HSE12 predicts that a (100)-oriented ClNaO2 surface (space group C2/c, #15) (slab thickness = 11.6 Å) has an ionization potential of 6.55 eV. r²SCAN gives the W_Ta defect (site 2 of 4) in MoTa7 (space group P2/m, #10) (substitution level 1/28) an a of 2.851 Å, a b-axis lattice constant of 9.228 Å, a lattice constant c of 5.448 Å, a mean dopant–neighbour distance over the 8 closest atoms of 2.800 Å and a change in average atomic volume of -0.455 %. r²SCAN gives As8Sc5Ti3 (space group Cm, #8) a density of states within about 0.4 eV of the Fermi energy of 0.438 states/eV per atom and an E_mix (ref. ScAs and TiAs, both P63/mmc) of 40.49 meV atom⁻¹. r²SCAN gives the Hf_Ti defect (next to 2 Al and 10 Ti) in AlTi8 (space group I4/mmm, #139) (substitution level 1/24) a ΔE_sub of 0.19 eV. PBEsol gives the Pt_Cu defect in Cu2O2Sr (space group I4_1/amd, #141) (substitution level 1/12) a computed largest spacing between adjacent energy levels near the Fermi level of 1.336 eV and a computed energy separation between the highest filled and lowest empty states of 0.000 eV. As measured, undoped Cu2O2Sr (I41/amd) has a band gap of 3.34 eV (polycrystal, spectroscopic ellipsometry). r²SCAN predicts that Na6H2ClF3 (space group Cm) has a volume per atom of 14.4 Å3/atom. HSE06 gives Ti substituting for Ag in chalcopyrite AgInS2 (space group I-42d) (1 in 8) (remark: doubtful: the moment doesn't fit the electron count, so bands are partly filled on this k-mesh) a computed largest spacing between adjacent energy levels near the Fermi level of 0.657 eV, a computed energy separation between the highest filled and lowest empty states of 0.000 eV, a total spin moment per cell of 2.25 μB and a highest spin magnetic moment among all atomic sites of 1.551 μB. Measurements on undoped AgInS2 (I-42d) find a band gap of 1.87 eV (300 K). EAM (force field) predicts that a (110)-oriented CuMoTi2 surface (space group P4/mmm, #123) (slab thickness = 4.5 Å) has a surface energy per unit area of 1.67 J m-2. LDA gives Bi2CdK4 (space group R-3m, #166) an average electron effective mass of 0.16 m0. PBEsol predicts that a (001)-oriented In2IrLa surface (space group Cmcm, #63) (slab thickness = 4.1 Å) has a computed bandgap of 0.00 eV. r²SCAN predicts that a (11-20)-oriented Bi2CaLi2Na2 surface (space group R-3m, #166) (slab thickness = 12.3 Å) has an electron affinity (EA) of 2.93 eV. BEEF-vdW gives a (100)-oriented slab of Al5Pd2Zr (slab thickness of about 10 Å, indexed in the ordered cell, Al atoms nearest the surface replaced with In) an E_vac − EF of 4.38 eV. r²SCAN predicts that a (11-20)-oriented B4FeTa surface (space group P6/mmm, #191) (slab thickness = 4.6 Å) has a magnetization M of 0.29 Bohr magnetons per atom. BEEF-vdW gives a (110) film of FeIr4Zn (about 8 Å thick, with Co for the outermost Fe) a magnetization M of 0.32 Bohr magnetons per atom. PBEsol predicts that the (001) facet of copper(II) hexafluorozirconate (CuZrF6) (space group C2/m, #12) (slab thickness = 4.1 Å) has an electron affinity (EA) of 8.05 eV. HISS+SOC predicts that a (100)-oriented Br2CaClK surface (space group Cmcm, #63) (slab thickness = 8.4 Å) has a computed bandgap of 5.14 eV. r²SCAN gives Bi2Cd8CsP4Rb (space group C2/m, #12) (remark: doubtful: it includes the strain energy of another functional's geometry) an E_mix (ref. RbCd4P2Bi and CsCd4P2Bi, both R-3m) of 1.916 meV atom⁻¹. r²SCAN gives LaWO4 (space group C2/c) a volumetric mass density of 7.850 g cm⁻³, a mean distance to the closest neighbouring atom of 1.993 Å, an a of 6.996 Å, a b-axis lattice constant of 11.62 Å, a lattice constant c of 5.122 Å and an angle between the a and c axes of the conventional cell of 128.2 degrees. MS1 gives the (001) facet of tantalum diarsenide (TaAs2) (space group I4/mmm, #139) (slab thickness = 8.5 Å) a computed bandgap of 0.00 eV. LDA gives the (110) facet of bismuth niobate (BiNbO4) (space group Cmc2_1, #36) (slab thickness = 3.8 Å) (remark: doubtful: it includes the strain energy of another functional's geometry) a surface energy per unit area of 0.59 J m-2. PBEsol predicts that MnFeAl (space group P4/nmm) has an a of 2.804 Å, a lattice constant c of 8.715 Å, a volumetric mass density of 6.679 g cm⁻³, a mean distance to the closest neighbouring atom of 2.393 Å and a mean interatomic distance between iron and its 8 nearest neighbouring atoms of 2.427 Å. HSE06 predicts that the (110) surface of Nb3Ru4Al (space group P4/mmm) (10.8 Å film) (remark: doubtful: it includes the strain energy of another functional's geometry) has a surface energy per unit area of 2.31 J m-2. v2-sregTM gives AsS2Sc3 (space group P-3m1, #164) a density of states within about 0.2 eV of the Fermi energy of 0.455 states/eV per atom. PBEsol predicts that AlFe2 (space group I4_1/amd, #141) has an E_form of -0.20 eV atom⁻¹.